DFT-HSE06 run on K2NiRhF6 (I4/mmm, no. 139) finished: computed band gap = 2.88 eV
DFT-HSE06 run on KCuTiBr6 (C2, no. 5) finished: computed band gap = 1.82 eV
DFT-HSE06 run on Ca2CrTaO6 (I4/m) finished: computed band gap = 4.05 eV
DFT-HSE06 run on Cs2Pt(CN)4Cl2 (C2/c) finished: computed band gap = 4.17 eV
DFT-HSE06 run on PuH2CP2O6 (C2/m, no. 12) finished: computed band gap = 3.07 eV
DFT-r2SCAN run on Na4CeNp3N8 (R-3m, no. 166) finished: computed band gap = 0.00 eV
DFT-HSE06 run on C8H6O2 (P21/c) finished: computed band gap = 3.96 eV
DFT-HSE06 run on MgFeSiO4 olivine finished: computed band gap = 3.92 eV
DFT-HSE06 run on MnTi2S4 (R3m, no. 160) finished: computed band gap = 0.95 eV
DFT-HSE06 run on Ca2MnSbO6 (P-1, no. 2) finished: computed band gap = 2.72 eV
DFT-r2SCAN run on MgAg4Zn4 (I4/mmm, no. 139) finished: computed band gap = 0.00 eV
DFT-HSE06 run on NbSeSCl2 (P-1, no. 2) finished: computed band gap = 2.27 eV
DFT-r2SCAN run on LaRu2Si2N (I4/mmm, no. 139) finished: computed band gap = 0.00 eV
DFT-HSE06 run on NdAgSn (P63mc, no. 186) (remark: 4f levels left out) finished: computed band gap = 0.00 eV
DFT-HSE06 run on Rb3Tl3CrBr8 (C2/m, no. 12) finished: computed band gap = 2.90 eV
DFT-HSE06 run on PdP2 (C2/c, no. 15) finished: computed band gap = 1.00 eV; vs lab value: band gap = 0.65 eV
DFT-HSE06 run on RbGa2P5O16 (Pc, no. 7) finished: computed band gap = 6.70 eV
DFT-HSE06 run on Rb2CdCrCl6 (I4/mmm, no. 139) finished: computed band gap = 1.95 eV
DFT-HSE06 run on MgSnVF6 (P-31c) finished: computed band gap = 3.10 eV
DFT-HSE06 run on Cu2IrO5 (C2/c, no. 15) finished: computed band gap = 0.46 eV
DFT-HSE06 run on Rb2Pa(BO3)2 (R-3m, no. 166) finished: computed band gap = 2.84 eV
r2SCAN+U+rVV10 run on CsMnFeCl6 (P312, no. 149) finished: computed band gap = 1.63 eV
DFT-HSE06 run on Sm2US5 (Pnma, no. 62) (remark: 4f levels left out) finished: computed band gap = 1.54 eV
DFT-HSE06 run on Ba3Ge6O12N2 (P-3, no. 147) finished: computed band gap = 4.97 eV
DFT-HSE06 run on Ni (Fm-3m) finished: computed band gap = 0.00 eV; vs lab value: band gap = 0 eV (a metal, no gap)
DFT-r2SCAN run on LiBH3 (C2/m, no. 12) finished: computed band gap = 5.54 eV
DFT-HSE06 run on Sn4O(PO4)2 (P21/c, no. 14) finished: computed band gap = 4.11 eV
DFT-HSE06 run on C9H12BrN3O4S (P-1) finished: computed band gap = 3.52 eV
DFT-HSE06 run on Rb2Bi2NpS6 (C2/m, no. 12) finished: computed band gap = 2.31 eV
DFT-HSE06 run on KInP (C2/m, no. 12) finished: computed band gap = 1.20 eV
DFT-HSE06 run on Rb4PaU3S8 (R-3m) finished: computed band gap = 0.00 eV
DFT-HSE06 run on Mg2ScTaO6 (R3, no. 146) finished: computed band gap = 6.11 eV